According to r2SCAN+rVV10, RbAgZnS2 (rubidium silver zinc sulfide) (space group No. 14) (temperature: 300) has a c-axis lattice thermal conductivity at 300 K from the Boltzmann transport equation with r2SCAN of 0.76 W m⁻¹ K⁻¹.
Measurements on ZnCl2 (P21/c) find a volume of 25.10 Å³/atom (diffraction). According to rev-vdW-DF2, ZnCl2 (space group Pna21) has a V/N of 24.7 A^3/atom.
At the HSE06 level, Sn2KI4Br (space group No. 140) shows a calculated E_gap of 2.41 eV.
According to PBEsol, CaHo3Ni4B16 (calcium holmium nickel boride) (space group No. 107) has an incompressibility of 193 GPa.
According to crystal optics for second-harmonic generation (r2SCAN's bands, shifted to HSE06's gap), LiAlSe2 (space group Pna21) has a shortest phase-matching SHG output wavelength of 735 nm and a birefringence at 1064 nm of 0.038.
According to rev-vdW-DF2, CdGa2I8 (space group P-3) has an enthalpy of formation of -0.43 eV/atom.
According to a learned potential, on a structure that the potential relaxed and DFT didn't, intermetallic Na2LiMg3Bi3 (space group No. 9) has a mean atomic volume of the structure optimised with a machine-learned potential and not with DFT of 26.43 A^3/atom, a MLIP formation energy (MLIP-relaxed structure, no DFT relaxation) of -0.461 eV/atom and a ML-potential decomposition energy (negative if stable, structure relaxed by the potential and not by DFT) of 53 meV per atom.
At the r2SCAN level, LaSr2N2Cl (space group No. 164) shows a density ρ of 4.88 g/cm^3, a decomposition energy ΔEd (compound minus competing phases) of 7 meV per atom and a cohesive energy of 4.69 eV/atom.
At the r2SCAN, of the electrons alone, at long wavelengths level, Na2ZnTiO4 (space group P2/c) shows a n of 2.012 and an optical birefringence of 0.373.
According to r2SCAN+rVV10, intermetallic Cs3Tl5 (space group No. 63) has an enthalpy of formation of -0.08 eV/atom.
According to HSE06+D3, Na2CdC2O6 (space group No. 148) has a calculated smallest direct gap of 5.90 eV, a density ρ of 3.72 g/cm^3 and a decomposition energy ΔEd (compound minus competing phases) of 11 meV per atom.
According to r2SCAN+rVV10, Hg2Sb2HBr (space group No. 160) has a density ρ of 6.24 g/cm^3, a decomposition energy ΔEd (compound minus competing phases) of 246 meV per atom and a cohesive energy of 1.74 eV/atom.
At the r2SCAN+D3 level, Ba3PCl3 (space group No. 221) shows a V/N of 36.9 A^3/atom.
According to r2SCAN+rVV10, K2BrCl5 (space group C2/m) has an enthalpy of formation of -1.23 eV/atom.
According to r2SCAN, SrBi2Te4 (strontium bismuth telluride) (space group No. 166) has an enthalpy of formation of -0.74 eV/atom.
According to anisotropic Eliashberg theory in PBEsol, PtIn2 (space group Fm-3m) has a superconducting critical temperature Tc (anisotropic Migdal–Eliashberg) of 0.0 K.